DFT results

Q: What does r2SCAN give for YTi2Fe9 (space group R-3m)?
A: The compression modulus is 141 GPa.

Q: What does r2SCAN+U give for K2NaMoF6 (space group Fm-3m)?
A: The compression modulus is 48 GPa.

Q: What does r2SCAN give for orthorhombic Ba3Ag3Au2 (space group Cmcm)?
A: The compression modulus is 32 GPa.

Q: What does r2SCAN+rVV10 give for 3R-molybdenum disulfide?
A: The compression modulus is 58 GPa.
Measurements on it find a bulk modulus of 49 GPa (3-layer polytype, powder, 300 K, synchrotron X-ray diffraction).

Q: What does LDA give for BaIn2Bi (space group Cmcm)?
A: The compression modulus is 37 GPa.

Task: estimate the r2SCAN result for TaV2W2Si10 (space group P6222).
Answer: compression modulus 207 GPa

Task: estimate the r2SCAN result for cubic Sr3Y2Ge3O12 (space group Ia-3d).
Answer: compression modulus 113 GPa

Q: What does r2SCAN give for FeIr4 (space group I4/m)?
A: The compression modulus is 320 GPa.

Q: What does PBEsol give for hexagonal HfTi2 (space group P6/mmm)?
A: The compression modulus is 118 GPa.

Q: What does r2SCAN+U give for tetragonal CrGeO4 (space group I41md)?
A: The compression modulus is 255 GPa.

Q: What does r2SCAN give for corundum-type vanadium sesquioxide (space group R-3c)?
A: The compression modulus is 201 GPa.
In the lab, it shows a bulk modulus of 175 GPa (karelianite, isothermal, high-pressure XRD).

Task: estimate the r2SCAN result for hexagonal Zr6ZnPb2 (space group P-62m).
Answer: compression modulus 107 GPa

Q: What does r2SCAN give for orthorhombic CdAlON (space group Pmc21)?
A: The compression modulus is 139 GPa.

Task: estimate the r2SCAN result for tetragonal ZnInAlTe4 (space group I-4).
Answer: compression modulus 32 GPa

Q: What does r2SCAN give for orthorhombic HfZrO (space group Pmn21)?
A: The compression modulus is 174 GPa.

Task: estimate the r2SCAN result for scheelite dysprosium vanadate.
Answer: compression modulus 162 GPa
In the lab, DyVO4 (I41/a) shows a bulk modulus of 153 GPa (powder, high-pressure XRD in boron nitride).

Q: What does r2SCAN give for cubic Ho3Ni6Al2 (space group Im-3m)?
A: The compression modulus is 113 GPa.

Q: What does r2SCAN give for K3Hg11 (space group Immm)?
A: The compression modulus is 17 GPa.

Task: estimate the r2SCAN result for monoclinic RbBiSiS4 (space group P21/c).
Answer: compression modulus 18 GPa

Task: estimate the r2SCAN result for orthorhombic ordered Mg0.5Zn0.5Al (space group Cmcm).
Answer: compression modulus 71 GPa

Task: estimate the r2SCAN result for hexagonal Sc3ZrB8 (space group P6/mmm).
Answer: compression modulus 207 GPa

Q: What does r2SCAN+rVV10 give for monoclinic In5As3Se3 (space group Cm)?
A: The compression modulus is 40 GPa.

Q: What does r2SCAN give for hexagonal Cr2Pt2AlGe (space group P-6m2)?
A: The compression modulus is 157 GPa.

Task: estimate the r2SCAN+rVV10 result for rhombohedral CdSn2As2 (space group R-3m).
Answer: compression modulus 59 GPa

Task: estimate the r2SCAN result for cherepanovite (rhodium monoarsenide).
Answer: compression modulus 172 GPa

Task: estimate the r2SCAN result for orthorhombic Sc2Rh3Au3 (space group Pmmm).
Answer: compression modulus 173 GPa

Q: What does r2SCAN give for rhombohedral Mg4Zr3 (space group R-3m)?
A: The compression modulus is 57 GPa.

Q: What does r2SCAN+rVV10 give for monoclinic K2Hf2S5 (space group C2/m)?
A: The compression modulus is 47 GPa.

Q: What does r2SCAN give for orthorhombic Sc5Pd4Si6 (space group Immm)?
A: The compression modulus is 132 GPa.

Task: estimate the r2SCAN result for monoclinic Sc5TiN6 (space group C2/m).
Answer: compression modulus 227 GPa

Q: What does r2SCAN give for fluorite-type PtSn2?
A: The compression modulus is 106 GPa.

Task: estimate the r2SCAN+rVV10 result for rhombohedral Sc3InS6 (space group R3).
Answer: compression modulus 89 GPa